{"compound": "HfMo2N4Nb", "space_group": "P3m1, trigonal", "system": "neutral point defect Va_Nb, vs. pure elements, 32 atoms/cell", "method": "r2SCAN+SOC", "remark": "doubtful: it includes the strain energy of another functional's geometry", "defect formation energy [eV]": 1.55}
{"compound": "Hf5S3Se5Te2", "space_group": "P3m1, trigonal", "system": "point defect Br_Se (site 2 of 5), 1-in-15 replacement", "method": "r2SCAN+SOC", "remark": "doubtful: it includes the strain energy of another functional's geometry", "ΔE_sub [eV]": 0.20}
{"compound": "cubic barium fluoride", "method": "DFT-HSE06", "computed bandgap energy [eV]": 8.74, "experiment": "band gap = 10.6 eV"}
{"compound": "O5STa2Zn", "space_group": "Pm, monoclinic", "system": "far configuration", "method": "DFT-HSE06", "computed maximum gap around the Fermi energy [eV]": 3.267, "computed highest occupied to lowest unoccupied eigenvalue gap [eV]": 3.267, "E_int of the pair (< 0 for attraction) [eV]": -0.327}
{"compound": "Y2CoZn", "space_group": "Fm-3m", "system": "(110) surface, 9.6 Å film", "method": "DFT-HSE06", "computed bandgap energy [eV]": 0.00}
{"compound": "AuLa3Zn2(110)", "space_group": "P4/mmm, tetragonal", "system": "10.5 Å thick film", "method": "HISS", "near-Fermi-level density of states (DOS, window half-width ≈ 0.2 eV) [states/eV per atom]": 0.621}
{"compound": "RuTa4W(110)", "space_group": "P4/mmm, tetragonal", "system": "4.5 Å thick film", "method": "MS-B86bl", "remark": "doubtful: it includes the strain energy of another functional's geometry", "surface energy [J/m^2]": 2.84}
{"compound": "As4Cd2InV", "space_group": "I-4, tetragonal", "system": "point defect Mo_V, 1-in-4 replacement", "method": "DFT-PBEsol", "ΔE_sub [eV]": 0.70}
{"compound": "FeHfP", "space_group": "Pnma, orthorhombic", "method": "MS-PBEl", "near-Fermi-level density of states (DOS, window half-width ≈ 0.4 eV) [states/eV per atom]": 0.625}
{"compound": "Ge2Pd2Pt(010)", "space_group": "Cmc21, orthorhombic", "system": "6.8 Å thick film", "method": "DFT-PBEsol", "near-Fermi-level density of states (DOS, window half-width ≈ 0.2 eV) [states/eV per atom]": 0.401}
{"compound": "La2O6ScTi(010)", "space_group": "P21/c, monoclinic", "system": "5.7 Å thick film", "method": "DFT-HSE06", "remark": "doubtful: the result may have an error that comes from the set-up or the analysis", "largest local magnetic moment (spin contribution) [Bohr magnetons]": 0.600}
{"compound": "La6RhSb2", "space_group": "P31m, trigonal", "system": "neutral point defect N_i, calculated in a cell of 27 atoms", "method": "DFT-r2SCAN", "near-Fermi-level density of states (DOS, window half-width ≈ 0.4 eV) [states/eV per atom]": 0.993}
{"compound": "Y2NiAs2", "space_group": "P63/mmc", "method": "DFT-HSE06", "near-Fermi-level density of states (DOS, window half-width ≈ 0.2 eV) [states/eV per atom]": 0.190}
{"compound": "MoSSe3W", "space_group": "P21/m, monoclinic", "system": "neutral point defect S_W, vs. pure elements, 24 atoms/cell", "method": "r2SCAN+D3(BJ)", "defect formation energy [eV]": 5.36}
{"compound": "AgCs2F6Lu(110)", "space_group": "Fm-3m, cubic", "system": "12.9 Å thick film", "method": "WC", "computed Eg^dir [eV]": 2.770}
{"compound": "C2HfS2Sc3", "space_group": "P3m1, trigonal", "system": "point defect P_S (next to 3 Hf and 3 Sc), 1-in-8 replacement", "method": "DFT-HSE06", "ΔE_sub [eV]": 1.20}
{"compound": "rutile CrO2", "space_group": "P42/mnm", "system": "(100) surface, 8.8 Å film", "method": "DFT-r2SCAN", "nearest-neighbor distance averaged over all atoms [Å]": 1.842, "separation of the film's two opposite outermost atomic planes [Å]": 8.440, "shortest interatomic distance [Å]": 1.780}
{"compound": "CMoNbRu", "space_group": "P-6m2, hexagonal", "system": "vanadium substitutional on Nb, 1-in-8 replacement", "method": "DFT-PBEsol", "ΔE_sub [eV]": -0.18}
{"compound": "KTaN2", "space_group": "I-42d", "system": "neutral Ta vacancy, 32-atom cell", "method": "DFT-HSE06", "computed maximum gap around the Fermi energy [eV]": 1.750, "computed highest occupied to lowest unoccupied eigenvalue gap [eV]": 0.000, "net spin magnetization integrated over the cell [Bohr magnetons]": 5, "largest local magnetic moment (spin contribution) [Bohr magnetons]": 0.669, "experiment": "undoped KTaN2 (Pbca): band gap = 2.5 eV (powder, diffuse reflectance)"}
{"compound": "BaS3 (barium trisulfide)", "space_group": "Aea2, orthorhombic", "method": "DFT-PBEsol", "remark": "doubtful: two programs disagree under PBEsol", "formation energy from the elements [eV/atom]": -1.12}
{"compound": "RbVCl6", "space_group": "C2/m", "system": "(010) surface, 17.2 Å film", "method": "DFT-r2SCAN", "nearest-neighbor distance averaged over all atoms [Å]": 2.404, "separation of the film's two opposite outermost atomic planes [Å]": 17.40, "shortest interatomic distance [Å]": 2.229}
{"compound": "CuSeTeTi6", "space_group": "P-6, hexagonal", "method": "DFT-PBEsol", "near-Fermi-level density of states (DOS, window half-width ≈ 0.4 eV) [states/eV per atom]": 0.845, "ΔE_mix vs. P-62m Ti6CuTe2 and P-62m Ti6CuSe2 [meV/atom]": 5.161}
{"compound": "CrNaSe2", "space_group": "R3m, rhombohedral", "method": "DFT (LDA)", "average electron effective mass [m_0]": 0.32}
{"compound": "β-technetium trichloride", "system": "two-dimensional crystal, 2L", "method": "rVV10", "near-Fermi-level density of states (DOS, window half-width ≈ 0.2 eV) [states/eV per atom]": 1.166}
{"compound": "HfNb2S8Zr", "space_group": "C2/m, monoclinic", "system": "point defect Br_S (site 1 of 4), 1-in-16 replacement", "method": "HSE06+D3(BJ)", "remark": "doubtful: it includes the strain energy of another functional's geometry", "ΔE_sub [eV]": -0.82}
{"compound": "KSe4TeTl", "space_group": "Cm, monoclinic", "method": "LMBJ", "computed maximum gap around the Fermi energy [eV]": 1.167, "computed highest occupied to lowest unoccupied eigenvalue gap [eV]": 1.167}
{"compound": "BrCoSe", "space_group": "P-1, triclinic", "system": "point defect Bi_Se, 1-in-12 replacement", "method": "r2SCANh", "computed maximum gap around the Fermi energy [eV]": 1.303, "computed highest occupied to lowest unoccupied eigenvalue gap [eV]": 1.303, "net spin magnetization integrated over the cell [Bohr magnetons]": 1, "largest local magnetic moment (spin contribution) [Bohr magnetons]": 0.845}
{"compound": "Pb3Sn3Se2Te4", "space_group": "Cm", "system": "Na substituting for Pb (site 3 of 3), 1 in 9", "method": "DFT-r2SCAN", "remark": "doubtful: the k-mesh, or the interpolation on it, may be too coarse", "length of lattice vector a [Å]": 15.03, "lattice parameter b [Å]": 4.457, "lattice parameter c [Å]": 12.73, "average of the 6 shortest interatomic distances from the doping site [Å]": 3.209, "relative change in volume per atom [%]": -2.181}
{"compound": "rocksalt mercury telluride", "method": "MS2", "computed bandgap energy [eV]": 0.00, "experiment": "HgTe (zincblende, F-43m): band gap = 0.0 eV (298 K, zero-gap, direct)"}
{"compound": "Y8SnSb3Te4", "space_group": "R-3m", "method": "DFT-PBEsol", "formation energy from the elements [eV/atom]": -1.30}
{"compound": "InSiTe3", "space_group": "P-31m, trigonal", "system": "two-dimensional crystal, 1 layer thick", "method": "r2SCAN+D3(BJ)", "cleavage energy [J/m^2]": 0.28}
{"compound": "ScNi4As2", "space_group": "P42/mnm", "system": "Zr substituting for Sc, 1 in 4", "method": "OFR2", "remark": "doubtful: it includes the strain energy of another functional's geometry", "ΔE_sub [eV]": 0.25}